Within DFT-r2SCAN, HfCd2O4 [C2/m] (+0.75% (001) biaxial strain) is found to have an E(ε) − E(0) of 0.668 meV atom⁻¹ and a direction-averaged in-plane stress σ_ip (positive for tension) of 1.040 GPa.
TaSbO5 [P4/n] was studied in DFT-PBEsol, where its E_f equals -2.0 eV/atom.
B2 MnZn [Pm-3m] was studied in DFT-HSE06 (remark: without LO-TO splitting), where its maximum zone-center phonon frequency (no LO-TO splitting) equals 201 1/cm.
Within PET-OMat-S (machine-learned potential), ZnPtAgSc [F-43m] (remark: without LO-TO splitting) is found to have a maximum zone-center phonon frequency (no LO-TO splitting) of 222 1/cm.
Within r2SCAN+D3(BJ)-ATM, CdLi2Br4 [P-42m] is found to have a harmonic mean of the directional hole effective masses of 1.195 m_e.
Within DFT-r2SCAN, Cr2AlC [C2/m] is found to have a magnetization M of 0.4 μB/atom.
As2Te3 (arsenic telluride) [C2/m] was studied in DFT (LDA), where its V/N equals 27 Å³/atom.
Hg2AgAlTe4 [I-42m] was studied in r2SCANh, where its theoretical band-gap energy equals 1.0 eV.
Within DFT-PBEsol, AlAgLi2 [F-43m] is found to have a V/N of 15 Å³/atom. When it is measured, the volume is 16.00 Å³/atom (diffraction).
Within GW (G0W0@r2SCAN), MgPbSSe [P-4m2] (cell parameters taken from CdMgSSe) is found to have a theoretical minimum direct band gap of 0.912 eV.
Within HISS, Ti4Si2CN [P-3m1] is found to have a V/N of 12 Å³/atom.
Within r2SCAN-L, CrMnCoSi [F-43m] (remark: doubtful) is found to have a magnetization M of 0.5 μB/atom.
HfV3Si2C2 [P3m1] was studied in DFT-PBEsol, where its B_0 equals 204 GPa.
IrNiRu2Sr2As4 [C222] (-3.6% (010) biaxial strain) was studied in DFT-PBEsol, where its V/N equals 19 Å³/atom.
Within DFT-PBEsol, AlP (aluminum phosphide) [P4_2/mnm] (+3% (100) biaxial strain) is found to have an E(ε) − E(0) of 14.50 meV atom⁻¹ and a direction-averaged in-plane stress σ_ip (positive for tension) of 3.875 GPa.
ZrSiO4 (zirconium silicate) [P6_3mc] was studied in GW (G0W0@HSE06), where its theoretical minimum direct band gap equals 7.436 eV.
K2TlAsBr6 [R3] (on the lattice of K2TlAsCl6) was studied in DFT-PBEsol (remark: without LO-TO splitting), where its maximum zone-center phonon frequency (no LO-TO splitting) equals 180 1/cm.
CuGeBi [F-43m] was studied in DFT-HSE06, where its lowest zone-centre optic mode frequency (negative when imaginary) equals 33.19 1/cm.
Sc2HfZn6 [P6/mmm] was studied in MACE-MPA-0 (machine-learned potential), where its second-order elastic constant C44 equals 48.88 GPa, its Poisson's ratio ν_H in the Hill approximation equals 0.225, its polycrystalline longitudinal elastic wave velocity v_l equals 4.703 km s⁻¹, its transverse acoustic velocity v_T in polycrystalline form equals 2.802 km s⁻¹ and its Debye characteristic temperature from elastic data equals 357.9 K.
Mg3ZnSeTe3 [Cm] was studied in DFT-HSE06, where its lowest zone-centre optic mode frequency (negative when imaginary) equals 43.00 1/cm.
BeZn4SeTe4 [Imm2] (+1% biaxial strain in the (100) plane) was studied in DFT-PBEsol (remark: without LO-TO splitting), where its maximum zone-center phonon frequency (no LO-TO splitting) equals 462 1/cm.
Within DFT-PBEsol, Sr3Ca3Ga4As8 [C2] is found to have a B_0 of 49 GPa.
Within Stillinger-Weber (force field), Hg7Se5Te2 [R3m] is found to have an arithmetic mean of the Voigt and Reuss shear moduli of 16.67 GPa, a Young's modulus (Voigt–Reuss–Hill average) of 44.79 GPa, a second-order elastic constant C11 of 70.95 GPa, a second-order elastic constant C12 of 36.59 GPa, a second-order elastic constant C13 of 34.70 GPa and a second-order elastic constant C33 of 76.39 GPa.
Pt2Nb [Immm] was studied in PET-OMat-S (machine-learned potential), where its E_f equals -0.7 eV/atom.